{"formula": "orthorhombic ordered Sn₀.₅Ge₀.₅O₂ (100) surface", "sg": "Cmmm", "case": "slab thickness = 12.9 Å", "xc": "revTPSS", "E_vac − E_VBM [eV]": 8.02}
{"formula": "rhombohedral calcium chloride (CaCl₂)", "sg": "R-3m", "case": "isolated sheet, N = 5 layers", "xc": "LDA", "E_vac − E_VBM [eV]": 8.02}
{"formula": "orthorhombic ordered W₀.₅Mo₀.₅Se₂", "sg": "Pmma", "case": "isolated sheet, layer count 1", "xc": "PBE", "E_vac − E_VBM [eV]": 5.20}
{"formula": "rhombohedral magnesium scandium gallium oxide (MgScGaO₄)", "sg": "R3m", "case": "(11-20) face, slab thickness = 4.9 Å", "xc": "HSE06", "E_vac − E_VBM [eV]": 6.56}
{"formula": "trigonal strontium zinc antimonide (SrZn₂Sb₂)", "sg": "P-3m1", "case": "(11-20) face, slab thickness = 6.7 Å", "xc": "r²SCAN", "E_vac − E_VBM [eV]": 3.89}
{"formula": "SrSnMoO6", "sg": "P312", "case": "(11-20) surface, 5.3 Å film", "xc": "HSE06@PBE", "E_vac − E_VBM [eV]": 8.34}
{"formula": "trigonal Al1 As2 Ga2 P1 (11-20) surface", "sg": "P3m1", "case": "slab thickness = 4.0 Å", "xc": "PBEsol", "E_vac − E_VBM [eV]": 5.51}
{"formula": "orthorhombic ordered Ga₀.₂Al₀.₈As (100) surface", "sg": "Imm2", "case": "slab thickness = 4.1 Å", "xc": "RPBE", "E_vac − E_VBM [eV]": 5.38}
{"formula": "AlSb", "sg": "F-43m", "case": "(110) surface, 19.8 Å film", "xc": "HSE06", "E_vac − E_VBM [eV]": 5.26, "expt.": "ionisation energy = 5.22 eV ((110) face)"}
{"formula": "InGaAl2Sb4", "sg": "R3m", "case": "(11-20) surface, 4.4 Å film", "xc": "PBEsol", "E_vac − E_VBM [eV]": 5.00}
{"formula": "rhombohedral ordered In₀.₅Al₀.₅N (11-20) surface", "sg": "R3m", "case": "slab thickness = 8.3 Å", "xc": "HSE06@PBE", "E_vac − E_VBM [eV]": 5.91}
{"formula": "pyrite-type CdSe2", "sg": "Pa-3", "case": "(001) surface, 13.5 Å film", "xc": "PBEsol", "E_vac − E_VBM [eV]": 4.98}